r²SCAN gives orthorhombic CaMgAlF7 in #74 a formation energy of -3.9 eV atom⁻¹.

GGA-PBE gives rhombohedral MgV2H6 in #166 a mass density of 3.64 g/cm³, an energy relative to competing phases of 1 meV/atom, a cohesive energy (E_coh) of 3.07 eV atom⁻¹ and a density of states at the Fermi energy of 0.10 per eV per atom.

vdW-DF3-opt2 predicts that trigonal strontium chloride in #164 has a volume per atom of 31 Å^3/atom. In the lab, SrCl2 (Fm-3m) shows a volume of 28.23 Å³/atom (diffraction).

GGA-PBE predicts that orthorhombic Na2PtAs2 in #63 has a mass density of 5.63 g/cm³, an energy relative to competing phases of 20 meV/atom, a cohesive energy (E_coh) of 3.16 eV atom⁻¹ and a density of states at the Fermi energy of 0.27 per eV per atom.

r2SCAN+rVV10 gives hexagonal Cs2K3AgAs2 in #194 a calculated band gap Eg of 0.6 eV.

HSE gives rhombohedral Ag3AsSe3 in #161 a calculated band gap Eg of 1.4 eV.

r²SCAN gives tetragonal Ti4NbMoAl2 in #139 an energy relative to competing phases of 39 meV/atom.

r²SCAN gives tetragonal Hf2Ni7Si5 in #139 a calculated band gap Eg of 0.0 eV.

GGA-PBE gives pyrite-type rhodium diselenide a volume per atom of 19 Å^3/atom. When it is measured, the volume is 17.84 Å³/atom (diffraction).

r2SCAN+rVV10 gives triclinic PdRuF7 in #2 a mass density of 4.91 g/cm³, an energy relative to competing phases of 35 meV/atom and a cohesive energy (E_coh) of 3.67 eV atom⁻¹.

r2SCAN+rVV10 predicts that tetragonal CaPdF4 in #140 has a formation energy of -2.8 eV atom⁻¹.

r2SCAN+rVV10 predicts that tetragonal MgAu2O4 in #88 has a calculated band gap Eg of 1.4 eV.

GGA-PBE predicts that monoclinic silver(II) oxide has a volume per atom of 14 Å^3/atom. In experiments on AgO (P21/c), the volume is 13.33 Å³/atom (diffraction).

r²SCAN gives minrecordite CaZn(CO3)2 a mass density of 3.50 g/cm³, an energy relative to competing phases of 1 meV/atom and a cohesive energy (E_coh) of 5.59 eV atom⁻¹. As measured, it has a density of 3.45 g/cm³ (minrecordite, dolomite type, specific gravity).

r2SCAN+rVV10 predicts that trigonal Ba3As4O12Br2 in #147 has a volume per atom of 17 Å^3/atom.

r2SCAN+rVV10 gives cubic PoTe in #225 a formation energy of 0.0 eV atom⁻¹.

r²SCAN predicts that monoclinic Nb2O2F3 in #15 has a mass density of 5.05 g/cm³ and a cohesive energy (E_coh) of 6.06 eV atom⁻¹.

r2SCAN+U gives orthorhombic AgHgVO4 in #74 a volume per atom of 14 Å^3/atom. As measured, AgHgVO4 (C2) has a volume of 14.04 Å³/atom (293 K, diffraction).

PBEsol+DMFT at 600 K predicts that rhombohedral Ni10Si3O16 in #166 (double counting: following, kelvin: 600) has a magnetic-ion character at the poorer band edge in DMFT, set to 0 if gapless or if a wide band determines the gap of 62 %.

r2SCAN with spin-orbit coupling gives MgZnTe2 in I-42d a valence-band-edge valley splitting calculated with r²SCAN of 0.000 meV.

r2SCAN+rVV10 predicts that tetragonal Cu4IBr2Cl in #111 has a formation energy of -0.3 eV atom⁻¹.

r2SCAN+rVV10 gives Pb2P2Se6 in P-31c a formation energy of -0.4 eV atom⁻¹.

GGA-PBEsol predicts that cubic Ti6PtGe in #200 has a mass density of 7.46 g/cm³ and a density of states at the Fermi energy of 1.13 per eV per atom.

r²SCAN predicts that tetragonal Pb(BF4)F in #129 has a volume per atom of 18 Å^3/atom.

r²SCAN predicts that tetragonal CaFeN in #131 has a magnetic moment per atom of 0.0 Bohr magnetons per atom.

r2SCAN+rVV10 predicts that Be2I3Br in C2 has a mass density of 4.35 g/cm³, an energy relative to competing phases of 15 meV/atom and a cohesive energy (E_coh) of 3.03 eV atom⁻¹.

HSE gives monoclinic Tl2TeCl6 in #14 a calculated direct gap Eg^dir of 3.46 eV.

r2SCAN+rVV10 gives monoclinic K2MgB3P5 in #4 a magnetic moment per atom of 0.0 Bohr magnetons per atom.

r2SCAN+rVV10 predicts that tetragonal Tl2HgTe2 in #122 has a mass density of 8.28 g/cm³ and a cohesive energy (E_coh) of 2.32 eV atom⁻¹.

r²SCAN gives Li17PO7 in I4mm a mass density of 1.93 g/cm³, an energy relative to competing phases of 174 meV/atom and a cohesive energy (E_coh) of 3.62 eV atom⁻¹.

r2SCAN+U gives triclinic MnTcO3 in #2 a volume per atom of 11 Å^3/atom.

PBEsol+DMFT on the frontier bands at 600 K, paramagnetic gives orthorhombic LaVOS2 in #62 (kelvin: 600) a calculated paramagnetic-state energy gap from dynamical mean-field theory applied to the frontier bands of 0.00 eV, a persistent local magnetic moment (frontier-band DMFT) of 1.9 μ_B and a z component of the instantaneous local moment in frontier-band DMFT of 1.98 μ_B.